monoclinic arsenic telluride by r2SCANh → calculated smallest direct gap 0.96 eV [measured: band gap 0.43 eV]
monoclinic dicopper tin trisulfide, structure relaxed at the r²SCAN level by LAK → calculated smallest direct gap 0.09 eV
cesium silver indium chloride double perovskite by PBE0 → calculated smallest direct gap 3.29 eV
AsSeI [P2_1/c], structure from r2SCAN with the rVV10 vdW correction by DD-RSH-CAM with spin-orbit coupling → calculated smallest direct gap 2.20 eV
CsNO3 [P31] by B3LYP → calculated smallest direct gap 5.72 eV
Cs2Ba3(P2O7)2 [P2_12_12_1], structure relaxed at the r²SCAN level by G0W0@HSE06 → calculated smallest direct gap 8.45 eV
B2 cesium chloride, structure from r2SCAN with the rVV10 vdW correction by G0W0@HSE06 → calculated smallest direct gap 8.58 eV [measured: band gap 8.2 eV]
pyrochlore Sn2Ta2O7, structure relaxed at the r²SCAN level by evGW0 → calculated smallest direct gap 2.94 eV
Ba3Dy2P4S16 [Pbcn], structure relaxed at the r²SCAN level by LC-ωPBE (remark: 4f levels left out) → calculated smallest direct gap 8.53 eV
wolframite-type indium niobate by optB88-vdW → calculated smallest direct gap 3.32 eV
BiTeCl [P63mc], on the r2SCAN+rVV10 structure by HISS → calculated smallest direct gap 2.05 eV [measured: band gap 0.7 eV (polar hexagonal layered, optical spectroscopy)]
Ag7AsS6 [P2_13], structure relaxed at the r²SCAN level by HSE06 with spin-orbit coupling → calculated smallest direct gap 1.45 eV